Computed values

PBEsol predicts that Ba2O8P2Sr (R-3m, #166) has an average electron effective mass of 0.85 mₑ.
PET-OMAD-S (machine-learned potential) gives CaCu2O2 (I41/amd, #141) (shear strain of +1.5% between the [110] and [001] directions) a strain energy of 0.190 meV/atom and a stress in shear of 0.344 GPa.
PBE gives Al2CS (R3m, #160) (-3.6% (0001) biaxial strain, out-of-plane dimension fixed) a static dielectric constant κ of 11.2.
rev-vdW-DF2 gives GeS2Sn (Pmn21, #31) (in the SnGeSe2 lattice) a mean NN distance of 2.542 Å and an average nearest-neighbor distance at the 3-coordinate S site of 2.601 Å.
SevenNet-l3i5 (machine-learned potential) gives LaO8TaTi2 (I-4m2, #119) a formation energy of -2.96 eV/atom.
PBEsol gives AgLaNb2O7 (I-4m2, #119) (at 2.5 GPa) a dilatation ΔV/V of -2.273 %.
MACE-MPA-0 (machine-learned potential) predicts that Fe3Ni4Pd4Pt (Pmm2, #25) (shear strain of +2.25% between the [100] and [010] directions) has a strain energy of 2.296 meV/atom and a stress in shear of 2.459 GPa.
PBE+D3(BJ) predicts that MoS8W3 (P-6m2, #187) (biaxially strained by +1.5% in the (0001) plane) has a lattice parameter a of 3.199 Å, a lattice parameter c of 24.10 Å, a mass per unit volume of 7.027 g cm⁻³, a mean NN distance of 2.416 Å, a distance from molybdenum to the closest atom in its first coordination shell of 2.411 Å and a maximum first-shell bond length around molybdenum of 2.411 Å.
PET-OMAD-S (machine-learned potential) predicts that Na2ZrWS4 (P-6m2) (+1% biaxial strain in the (11-20) plane) has a strain energy of 1.280 meV/atom and a mean in-plane normal stress in the tension-positive convention of 1.175 GPa.
LDA gives Co5Y (P6/mmm, #191) (biaxially strained by -1.5% in the (0001) plane) an electronic density of states near the Fermi level (within about 0.2 eV) of 1.729 states/eV per atom, a spin polarization around the Fermi energy of -61.62 % and a largest single-site spin moment (m_max) of 1.386 μB. In the lab, unstrained Co5Y (P6/mmm) shows an ordered moment of 1.77 μB (for Co, the larger of two sites' moments, by polarised neutron diffraction).
PBEsol predicts that CoIrNiW (Pmmm, #47) has a formation energy of -0.12 eV/atom.
PBEsol gives alpha-quartz O2Si (P3221, #154) (biaxially strained by +2% in the (0001) plane) a lattice parameter a of 5.058 Å, a lattice parameter c of 5.439 Å, a mass per unit volume of 2.484 g cm⁻³, a mean NN distance of 1.622 Å, a distance from oxygen to the closest atom in its first coordination shell of 1.622 Å and a maximum first-shell bond length around oxygen of 1.624 Å. In experiments on unstrained O2Si (α-quartz (low quartz), P3121), the density is 2.65 g/cm³. In experiments on unstrained O2Si (α-quartz, P3121), a = 4.913, c = 5.405 Å.